InGa5P3As3 (Pm), -4.5% uniaxial strain along [100] by MACE-MPA-0 (machine-learned potential) → atomic volume 22.7 Å³/atom
InSc2YN4 (P1, triclinic) by LDA → atomic volume 12.1 Å³/atom
BP (P-6m2, hexagonal) by rev-vdW-DF2 → atomic volume 15.9 Å³/atom [observed: BP (F-43m): volume 11.68 Å³/atom (diffraction)]
PbHgO3 (R32, rhombohedral), biaxial ε∥ = +1%, (0001) plane by GGA-PBE → atomic volume 15.4 Å³/atom
ScMg2SbO2 (I4/mmm, tetragonal), at 4 gigapascals by GGA-PBEsol → atomic volume 14.3 Å³/atom
Al4YBN6 (P3m1, trigonal), at 12 gigapascals by GGA-PBE → atomic volume 10.4 Å³/atom
BiSbSTe2 (R3m, rhombohedral) by PET-OMat-S+D3(BJ) (machine-learned potential) → atomic volume 30.0 Å³/atom
SrAs2O6 (P-31m, trigonal) by MACE-MPA-0 (machine-learned potential) → atomic volume 13.0 Å³/atom
rock-salt HoAs, biaxial ε∥ = -1.5%, (110) plane by PET-OMat-S (machine-learned potential) (remark: not the ground state) → atomic volume 23.8 Å³/atom [observed: unstrained HoAs (Fm-3m): volume 24.02 Å³/atom (diffraction)]
Lu (P6_3/mmc, hexagonal), under uniaxial strain of -1.5% in the [0001] direction by PET-OMAD-S (machine-learned potential) → atomic volume 26.8 Å³/atom [observed: unstrained Lu (P63/mmc): volume 29.69 Å³/atom (diffraction)]
NaCuO (I4/mmm) by GGA-PBEsol → atomic volume 15.0 Å³/atom [observed: volume 15.27 Å³/atom (diffraction)]
AuNi2Ge (Fm-3m, cubic) by GGA-PBEsol → atomic volume 13.1 Å³/atom
ZrTe2 (P-3m1, trigonal), at 3 gigapascals by LDA → atomic volume 26.7 Å³/atom
body-centered cubic Ag by LDA → atomic volume 16.1 Å³/atom [observed: Ag (Fm-3m): volume 16.87 Å³/atom (diffraction)]
Mn2Ti Laves phase, biaxial ε∥ = -2.25%, (0001) plane by LDA → atomic volume 11.6 Å³/atom [observed: unstrained Mn2Ti (P63/mmc): volume 13.27 Å³/atom (diffraction)]
Cu3CsS2 (P-3m1, trigonal), under uniaxial strain of -1.5% in the [1-100] direction by GGA-PBE → atomic volume 28.5 Å³/atom
Sc4YN5 (R-3m, rhombohedral) by MACE-MPA-0+D3(BJ) (machine-learned potential) → atomic volume 11.9 Å³/atom
InScTe3 (P3m1, trigonal) by PET-OMAD-S+D3(BJ) (machine-learned potential) → atomic volume 31.2 Å³/atom
CoPtGeSi (P4mm) by PET-OMat-S (machine-learned potential) → atomic volume 13.9 Å³/atom
CSi3 (R-3m, rhombohedral) by BLYP → atomic volume 16.1 Å³/atom
InGaZnO4 (R3m), -1% uniaxial strain along [11-20] by GGA-PBEsol → atomic volume 11.7 Å³/atom
Ti2NI (P-6m2, hexagonal) by GGA-PBEsol → atomic volume 14.9 Å³/atom
TiSi2O6 (C2, monoclinic), at 7.5 gigapascals by GGA-PBE → atomic volume 12.3 Å³/atom
ZnCdSe2 (P3m1, trigonal) by PET-OMat-S (machine-learned potential) → atomic volume 26.7 Å³/atom
PdAuTa6 (Pm-3, cubic) by SevenNet-l3i5 (machine-learned potential) → atomic volume 17.9 Å³/atom
SbCoNi2O6 (R3, rhombohedral) by PBE+U → atomic volume 10.3 Å³/atom
CoPt (Pm-3m) by revPBE → atomic volume 14.0 Å³/atom [observed: CoPt (P4/mmm): volume 13.34 Å³/atom (diffraction)]
antifluorite Be2Si, biaxial ε∥ = -1%, (001) plane by RPBE+D3 → atomic volume 11.9 Å³/atom
Sc2YN3 (Cmcm, orthorhombic) by PET-OMat-S (machine-learned potential) → atomic volume 14.8 Å³/atom
Ta2ZnPb (Pmmm) by GGA-PBE → atomic volume 19.1 Å³/atom
MoWO6 (P4/nmm, tetragonal), at 5 gigapascals by GGA-PBE → atomic volume 13.9 Å³/atom
Ga3InO6 (Cm, monoclinic) by MACE-MPA-0 (machine-learned potential) → atomic volume 12.2 Å³/atom